Simulation summary

compound	symmetry	system	theory	remark	result	measured
(0 0 1) γ-AlLiO2 surface	-	11.0 Å thin film	DFT-PBE	doubtful: it includes the strain energy of another functional's geometry	specific surface energy 1.6 J/m2	-
(0 1 0) ordered NiGe0.5Si0.5 surface	Pmc2_1	17.2 Å thin film	r2SCAN+rVV10	doubtful: it includes the strain energy of another functional's geometry	specific surface energy 2.4 J/m2	-
alpha-MoCl3	-	isolated sheet, 2-layer slab	DFT (LDA)	-	ionization potential 5.3 eV	-
(0 0 1) SnS2 surface	Fd-3m	13.2 Å thin film	PBE0@PBE	-	electron affinity (EA) 4.6 eV	SnS2 (2H polytype, hexagonal layered, P-3m1): electron affinity = 4.16 eV (single crystal, (001) face, 300 K, IPES and XPS secondary electron cut-off)
CdZnSe2O6	P2_1/c	-	SevenNet-0 (machine-learned potential)	-	ΔHf -1.0 eV/atom	-
(1 1 0) Cu3Fe surface	P4/mmm	3.6 Å thin film	DFT-PBE	-	mean nearest-neighbour (NN) spacing 2.482 angstrom; slab thickness d between the centres of the outermost atoms 1.762 angstrom; smallest interatomic separation 2.396 angstrom	-
B1 ZrN	-	V_Zr⁰ defect, 54-atom simulation cell	DFT (LDA)	-	density of states N(E) averaged over approximately EF ± 0.4 eV 0.280 states/eV per atom	-
rutile MoO2	P42/mnm	-	DFT-PBE	-	lattice parameter a 4.670 angstrom; c 3.201 angstrom	a = 4.847, c = 2.814 Å (diffraction)